Simulation summary

HfTiCN in P4/mmm, fixed HfZrCN cell / MS2 / density of electronic states g(E) within roughly 0.2 eV on either side of the Fermi level: 0.308 states/eV per atom / mean Fermi velocity ⟨vF⟩: 6.565 10⁵ m/s
MnB2 in P6/mmm, +1.5% biaxial strain in the (0001) plane / PBEsol / strain component in the direction normal to (0001): -1.067 %
lead tin selenide Pb4Sn3Se7 in R-3m, R-3m chemical order, 29% hetero-pairs / LDA / calculated bandgap energy: 0.00 eV
Ni2PtPd intermetallic in Pmmm / MACE-MPA-0 (machine-learned potential) / atomic volume: 13.3 Å3/atom
Pb3C2Ge in Pm / r2SCAN+rVV10 / calculated bandgap energy: 0.00 eV
CrAlO2Cl2 in Pmm2, +3% axial strain in the [010] direction / rev-vdW-DF2 / net spin moment: 0.50 Bohr magnetons per atom
Ga3Te2S in P-3m1, P-3m1 order with 17% unlike pairs / r2SCAN / density of electronic states g(E) within roughly 0.4 eV on either side of the Fermi level: 0.367 states/eV per atom / energy per atom referenced to the P-3m1-ordered phase with 33% unlike pairs: -10.16 meV/atom
hafnium zirconium nitride HfZrN2 in P-6m2, +0.5% axial strain in the [1-100] direction / PBE / atomic volume: 12.0 Å3/atom
InBi intermetallic in Immm / PBE / density of electronic states g(E) within roughly 0.2 eV on either side of the Fermi level: 0.440 states/eV per atom / mean Fermi velocity ⟨vF⟩: 11.56 10⁵ m/s
GaAlBN3 in Cm / LDA / calculated bandgap energy: 2.44 eV
RuCu2 intermetallic in Fm-3m, fixed CoCu2 cell / PBEsol / net spin moment: 0.55 Bohr magnetons per atom
iron silicide FeSi in Fm-3m / LDA (remark: not the ground state; doubtful: it includes the strain energy of another functional's geometry) / relative energy E_rel (reference: P213 structure): 872.0 meV/atom
manganese sulfide MnS in P63/mmc, at p = 5 GPa / PET-OMat-S (machine-learned potential) / atomic volume: 14.1 Å3/atom [expt.: MnS (F-43m) at ambient pressure: volume 21.95 Å³/atom (diffraction)]
GaPO4 in Pnma, fixed InPO4 cell / r2SCAN / calculated Eg (direct): 3.195 eV [expt.: unstrained GaPO4 (P3121): band gap 7.1 eV]
iridium palladium silicide IrPd3Si4 in P4mm / WC / density of electronic states g(E) within roughly 0.2 eV on either side of the Fermi level: 0.208 states/eV per atom
Mg3Zn4O7 in R3m, R3m order with 29% unlike pairs / SevenNet-l3i5 (machine-learned potential) / lowest ω_opt(Γ) (< 0 if imaginary): 46.77 cm-1
niobium molybdenum nitride NbMoN2 in P-3m1, fixed WMoN2 cell / PBE / calculated bandgap energy: 0.00 eV
hexagonal LiO in P63/mmc, +1% uniaxial strain along [11-20] / LDA (remark: doubtful) / hole effective mass (harmonic mean over directions): 2.602 m0
CSi3 in P3m1 / PBE / lowest ω_opt(Γ) (< 0 if imaginary): 134.1 cm-1
MoAg in R-3m / PW91 / density of electronic states g(E) within roughly 0.2 eV on either side of the Fermi level: 0.780 states/eV per atom / relative energy E_rel (reference: Cmmm structure): 7.25 meV/atom
IrMnO4 in Cmmm / PBEsol (remark: not the ground state) / calculated bandgap energy: 0.00 eV
Fe2CoNi intermetallic in P4/mmm, biaxially strained by +0.5% in the (100) plane / PBEsol / density of electronic states g(E) within roughly 0.2 eV on either side of the Fermi level: 1.189 states/eV per atom / mean Fermi velocity ⟨vF⟩: 2.302 10⁵ m/s / degree of spin polarisation around EF: -76.06 % / highest spin magnetic moment among all atomic sites: 2.663 μ_B / energy relative to the unstrained structure: 0.034 meV/atom / average in-plane stress (tensile positive): 0.034 GPa
hafnium titanium nitride Hf2Ti2N3 in R3m / PBEsol / net spin moment: 0.05 Bohr magnetons per atom
CdSiN2 in P-6m2 / SevenNet-0 (machine-learned potential) (remark: doubtful: it includes the strain energy of another functional's geometry) / ΔHf: 0.86 eV/atom